Calculated properties

compound & space group & system & method & remark & result & experimental value \\
\hline
Hf$_{2}$Mg$_{3}$O$_{7}$ & Cmc2$_{1}$, #36 & under biaxial strain of +3% in the (001) plane & vdW-DF-C09 & - & hole eff. mass (directional harmonic avg.) 0.887 m0 & - \\
wurtzite indium phosphide & P6$_{3}$mc, #186 & under biaxial strain of -1% in the (11$\bar{2}$0) plane & GGA-PBEsol & - & hole eff. mass (directional harmonic avg.) 0.152 m0; E(ε) − E(0) 2.163 meV atom⁻¹; mean in-plane normal stress in the tension-positive convention -1.267 GPa & InP (P63mc): hole mass 0.25 m_e (nanostructure, in the basal plane, magneto-photoluminescence up to 29 T) \\
Al$_{3}$P$_{2}$As & P3m1, #156 & - & r²SCAN+D3(BJ)-ATM & - & hole eff. mass (directional harmonic avg.) 0.337 m0; Voigt–Reuss–Hill shear modulus 49.48 GPa; polycrystalline Young's modulus (Hill) 124.9 GPa; C$_{11}$ 163.1 GPa; C$_{12}$ 54.86 GPa & - \\
ordered Sn$_{0.1}$Si$_{0.4}$Ge$_{0.5}$ & I$\bar{4}$m2, #119 & - & GGA-PBE & doubtful: the gap is so narrow that the bands may be inverted & hole eff. mass (directional harmonic avg.) 0.090 m0 & - \\
TaNa$_{2}$AsO$_{6}$ & R$\bar{3}$, #148 & - & DFT-LDA & - & hole eff. mass (directional harmonic avg.) 2.112 m0 & - \\
TiAl$_{2}$SrO$_{6}$ & I$\bar{4}$2m, #121 & - & GGA-PBEsol & - & hole eff. mass (directional harmonic avg.) 1.004 m0 & - \\
Al$_{5}$InN$_{6}$ & P3m1, #156 & - & r²SCAN & - & hole eff. mass (directional harmonic avg.) 0.816 m0 & - \\
ordered K$_{0.5}$Na$_{0.5}$Cl & P$\bar{3}$m1, #164 & - & GGA-PBE & - & hole eff. mass (directional harmonic avg.) 1.528 m0 & - \\
ordered Mg$_{0.25}$Cd$_{0.25}$Zn$_{0.5}$S & P3m1, #156 & - & WC & - & hole eff. mass (directional harmonic avg.) 0.517 m0 & - \\
antifluorite lithium telluride & - & under 1 GPa & r²SCAN+D3(BJ) & - & hole eff. mass (directional harmonic avg.) 0.474 m0 & - \\
ordered Rb$_{0.5}$Na$_{0.5}$PbI$_{3}$ & P4/mmm, #123 & - & DFT-LDA & - & hole eff. mass (directional harmonic avg.) 0.092 m0 & - \\
ordered PbS$_{0.25}$Se$_{0.75}$ & P$\bar{6}$m2, #187 & - & r²SCAN & - & hole eff. mass (directional harmonic avg.) 0.275 m0 & - \\
InBi$_{2}$SbS$_{6}$ & - & free-standing 2D crystal & r²SCAN+D3(BJ) & - & hole eff. mass (directional harmonic avg.) 1.032 m0 & - \\
ordered MoSe$_{0.5}$Te$_{1.5}$ & P$\bar{6}$m2, #187 & under biaxial strain of -1% in the (0001) plane & DFT-LDA & doubtful & hole eff. mass (directional harmonic avg.) 1.786 m0 & - \\
monoclinic HfO2 & P21/c & +2.4% biaxial strain in the (001) plane & GGA-PBE & doubtful & hole eff. mass (directional harmonic avg.) 2.417 m0 & - \\
Zn2SeTe & P3m1 & -1.2% uniaxial strain along [0001] & PBE+D3(BJ) & - & hole eff. mass (directional harmonic avg.) 0.278 m0 & - \\
Sn4S5Se3 & Cm & -3% uniaxial strain along [010] & PBE+D3(BJ) & doubtful & hole eff. mass (directional harmonic avg.) 0.419 m0 & - \\
α-LiFeO2-type lithium indium oxide & - & under biaxial strain of +1.2% in the (001) plane & RPBE & doubtful & hole eff. mass (directional harmonic avg.) 1.843 m0 & - \\
ordered Hf$_{0.25}$Ti$_{0.75}$O$_{2}$ & Immm, #71 & uniaxial strain ∥ [010]: +1.5% & GFN1-xTB (tight binding) & - & hole eff. mass (directional harmonic avg.) 0.810 m0; E(ε) − E(0) 1.641 meV atom⁻¹; σ (uniaxial, tension positive) 3.560 GPa & - \\
Ga2SeS & Pmn21 & - & GGA-PBE & - & hole eff. mass (directional harmonic avg.) 0.769 m0 & - \\
HfSi4C5 & I-4m2 & - & GGA-PBEsol & doubtful & hole eff. mass (directional harmonic avg.) 0.662 m0 & - \\
ordered In$_{0.4}$Ga$_{0.6}$P$_{0.4}$As$_{0.6}$ & Imm2, #44 & - & GGA-PBEsol & doubtful: the gap is so narrow that the bands may be inverted & hole eff. mass (directional harmonic avg.) 0.062 m0 & - \\
AlN & P63/mmc & - & rev-vdW-DF2 & - & hole eff. mass (directional harmonic avg.) 1.984 m0 & - \\
GaInO$_{3}$ & R$\bar{3}$, #148 & - & PBE+D3(BJ) & - & hole eff. mass (directional harmonic avg.) 1.711 m0 & - \\
ordered GaP$_{0.5}$As$_{0.5}$ & P$\bar{4}$m2, #115 & - & WC & - & hole eff. mass (directional harmonic avg.) 0.137 m0 & - \\
ordered Sc$_{0.5}$In$_{0.5}$N & R$\bar{3}$m, #166 & - & GGA-PBE & - & hole eff. mass (directional harmonic avg.) 0.420 m0; Voigt–Reuss–Hill shear modulus 100.4 GPa; polycrystalline Young's modulus (Hill) 253.8 GPa; C$_{11}$ 355.8 GPa; C$_{12}$ 103.6 GPa & - \\
ScInCS & P3m1 & - & r²SCAN+rVV10 & doubtful & hole eff. mass (directional harmonic avg.) 0.354 m0 & - \\
BiAs$_{3}$Se$_{3}$Te$_{3}$ & - & free-standing 2D crystal & rSCAN & - & hole eff. mass (directional harmonic avg.) 0.365 m0 & - \\
CaCdAsI & Pmm2 & on the lattice of CaMgAsI & GGA-PBE & doubtful & hole eff. mass (directional harmonic avg.) 1.735 m0 & - \\
chalcopyrite ZnSiP2 & I-42d & - & r²SCAN & - & hole eff. mass (directional harmonic avg.) 0.281 m0; Voigt–Reuss–Hill shear modulus 59.93 GPa; polycrystalline Young's modulus (Hill) 148.2 GPa; C$_{11}$ 149.4 GPa; C$_{12}$ 62.30 GPa & hole mass 0.4 m_e (300 K, Hall effect) \\
BaZnOSe & Pm & +3% biaxial strain in the (001) plane, other dimensions held & PW91 & doubtful & hole eff. mass (directional harmonic avg.) 0.756 m0 & - \\
HgBaF$_{4}$ & R$\bar{3}$m, #166 & - & GLLB-SC & doubtful & hole eff. mass (directional harmonic avg.) 3.201 m0 & - \\